Computed values

| compound | space group | case | theory | remark | result | measured |
|---|---|---|---|---|---|---|
| AuCuSn2(010) | Imm2 | 5.3 Å film | DFT (r2SCAN) | doubtful: it includes the strain energy of another functional's geometry | surface energy γ 1.01 J m⁻² | - |
| TiNbCN | P4/mmm | tantalum substituting for niobium, 1 in 8 | DFT-PBEsol | - | N(E) within ~0.4 eV of EF 0.381 states/eV per atom | - |
| Pt2GeSi(100) | Pmn21 | 5.4 Å film | DFT-PBEsol | - | surface energy γ 1.52 J m⁻² | - |
| SrPtZnGa(11-20) | R3m | 8.7 Å film | PET-OMat-S (machine-learned potential) | - | surface energy γ 0.73 J m⁻² | - |
| Al3AsSb2 | Imm2 | - | DFT-PBEsol | - | average electron effective mass 0.34 m0 | - |
| In2AlN3 | Cmc21 | - | DFT-PBE | - | V/N 13.9 Å³/atom | - |
| MoSi4C5 | P3m1 | neutral carbon vacancy (site 5 of 5), 40-atom cell | LAK | doubtful: the average over energy may be far from the value at the Fermi level itself, and can even change the other way | N(E) within ~0.4 eV of EF 0.229 states/eV per atom | - |
| MgCd3Zn4O8 | P3m1 | neutral magnesium on the zinc site (site 2 of 2), 32-atom cell | DFT-PBEsol | - | average outward relaxation of the first-neighbor shell around the defect -0.002 Å; largest displacement magnitude among host-lattice atoms 0.016 Å | - |
| SiGeN2O | Cc | - | DFT-PBEsol | - | ΔE_mix vs. Cmc21 Ge2N2O and Cmc21 Si2N2O 1.234 meV/atom | - |
| bcc elemental potassium(001) | - | 10.4 Å film | DFT (LDA) | doubtful | N(E) within ~0.2 eV of EF 0.829 states/eV per atom | - |
| MoCrAl | I4mm | (110) surface, 8.8 Å film | PW91 | doubtful: it includes the strain energy of another functional's geometry | surface energy γ 2.22 J m⁻² | - |
| Ge2SiC(11-20) | P3m1 | 7.2 Å film | DFT-PBEsol | - | electron affinity χ 4.56 eV | - |
| corundum-type gallium sesquioxide(0001) | - | 6.8 Å film | DFT-PBE | - | surface energy γ 0.83 J m⁻² | - |
| Bi3SbSe3Te3 | Pm | 2D form, 1 layer | PBE+D3 | doubtful | electron affinity χ 4.79 eV | - |
| Mg10CdPb(10-10) | P-62m | 4.8 Å film | DFT-PBEsol | - | work function φ 3.63 eV | - |
| cobalt metastannate | R-3 | - | DFT (r2SCAN) | - | maximum local spin moment 2.625 Bohr magnetons | - |
| GePbCSn(11-20) | P3m1 | 4.0 Å film | PET-OMAD-S (machine-learned potential) | doubtful | surface energy γ 0.52 J m⁻² | - |
| VWSi4(010) | Cmmm | 15.6 Å film | DFT-PBE | - | N(E) within ~0.2 eV of EF 0.529 states/eV per atom | - |
| Be2Zn3CdTe6 | P1 | - | DFT-PBEsol | - | E_form -0.36 eV atom⁻¹ | - |
| GaAl3O6(11-20) | R-3 | 7.3 Å film | PBE+D3(BJ) | - | electron affinity χ 4.30 eV | - |
| o-hafnium(IV) oxide | Pca21 | - | HSE06@PBE | - | theoretical smallest direct gap 6.515 eV | HfO2 (phase not stated): smallest direct gap 5.9 eV |
| NaBiSSe(11-20) | R3m | 8.3 Å film | DFT-PBEsol | - | electron affinity χ 3.21 eV | - |
| NiS | - | (001) film, about 14 Å thick, with Te for the outermost S | DFT (r2SCAN) | - | work function φ 4.11 eV | - |
| LuAuSn(110) | F-43m | 11.8 Å film | DFT-PBE | - | work function φ 4.06 eV | - |
| Na3PN2O6(010) | Imm2 | 10.5 Å film | DFT-PBEsol | - | theoretical smallest direct gap 2.409 eV | - |
| Ti4InAlC2 | P-6m2 | boron substituting for carbon, 1 in 8 | DFT-PBE | doubtful: it includes the strain energy of another functional's geometry | substitutional energy 1.35 eV | - |
| CoAl2 | P-3m1 | - | BLYP | - | V/N 14.4 Å³/atom | - |
| Ga2AlAsSb2(010) | Imm2 | 8.5 Å film | hybrid DFT (HSE06) | - | theoretical smallest direct gap 1.510 eV | - |
| SnGeO4 | P2/c | neutral Sn vacancy, 24-atom cell | B3LYP | - | net spin magnetic moment per cell 4 Bohr magnetons; maximum local spin moment 0.705 Bohr magnetons | - |
| Ge2CO2 | I-4m2 | neutral germanium vacancy, 25-atom cell, from the pure elements | PBE+D3(BJ) | - | defect formation energy 7.97 eV | - |
| Al6PAs5 | P3m1 | - | HSE06@PBE | - | theoretical largest energy gap near the Fermi level 2.050 eV; theoretical HOMO-LUMO gap 2.050 eV | - |
| α-quartz silicon(IV) oxide | - | - | HSEsol | - | theoretical smallest direct gap 7.779 eV | SiO2 (P42/mnm): optical gap 8.75 eV (single crystal, 290 K, optical absorption threshold) |